## smithsonite (ZnCO3) [R-3c]
rVV10 results
bulk modulus B0: 124 GPa
measured: bulk modulus 124 GPa (compression equation of state)

## ScNi2 [Fd-3m]
optB88-vdW results
spin magnetic moment μS on the scandium atom: 0.00 Bohr magnetons
spin magnetic moment μS on the nickel atom: 0.00 Bohr magnetons

## NaCl-type strontium telluride
DFT-r2SCAN results
volume: 37.7 Å³ per atom

## BaMn2P2 [I4/mmm]
r2SCANh results
calculated E_gap: 1.12 eV

## pyrophanite (manganese titanate)
rev-vdW-DF2 results
remark: in its own antiferromagnetic order
total magnetic moment per atom: 0.00 μB per atom

## NaCl-type barium sulfide
r2SCANh results
formation enthalpy: -2.47 eV per atom
measured: formation enthalpy -111.2 kcal/mol (291 K)

## Ti2CS [P6_3/mmc, hexagonal]
optB88-vdW results
sound velocity, longitudinal: 8.81 km s⁻¹
speed of sound (shear): 5.37 km s⁻¹
Debye temp.: 758 K
measured: longitudinal speed of sound 8180 m/s (polycrystal), transverse speed of sound 5248 m/s, or 5.248 km/s (polycrystal), Debye temperature 745 K (hexagonal 211 MAX phase, ceramic, 300 K, from elastic constants, ultrasonic time-of-flight)

## niobium pentafluoride [C2/m, monoclinic]
r2SCAN+rVV10 results
formation enthalpy: -3.36 eV per atom
measured: formation enthalpy -1813.8 kJ/mol, or -3.1331 eV/atom (298 K)

## 1T-SnSe2 [P-3m1]
DFT-PBE results
calculated direct gap Eg^dir: 1.07 eV
measured: smallest direct gap 1.97 eV (CdI2 type, single crystal, 77 K, allowed direct transitions, optical absorption edge)

## strontianite (strontium carbonate) [Pnma, orthorhombic]
revTPSS results
unit-cell parameter a: 6.030 Å
b-axis lattice constant: 5.125 Å
lattice parameter c: 8.458 Å
measured: a = 5.11 Å (oP20, on the paper's own axes)

## K2Hg3Sn2S8 [Aea2]
DFT-HSE06 results
unit-cell parameter a: 19.949 Å
b-axis lattice constant: 9.931 Å
lattice parameter c: 8.826 Å
measured: a = 19.563, b = 9.853, c = 8.467 Å (single crystal, single-crystal X-ray diffraction, on the paper's own axes)

## Rb2CO3 [P21/c]
r2SCAN+rVV10 results
volume: 17.2 Å³ per atom
measured: volume 17.97 Å³/atom (diffraction)

## potassium metasilicate [P2_1/c, monoclinic]
r2SCAN0 results
calculated direct gap Eg^dir: 6.67 eV

## NiGd [Cmcm, orthorhombic]
B3LYP results
unit-cell parameter a: 3.766 Å
b-axis lattice constant: 10.192 Å
lattice parameter c: 4.409 Å
measured: a = 3.778, b = 10.334, c = 4.238 Å (295 K, on the paper's own axes)

## WOCl4 [I4]
SCAN results
unit-cell parameter a: 8.706 Å
lattice parameter c: 3.939 Å
measured: a = 8.48, c = 3.995 Å (crystal structure determination)

## rock salt ytterbium telluride
DFT (LDA) results
formation enthalpy: -1.58 eV per atom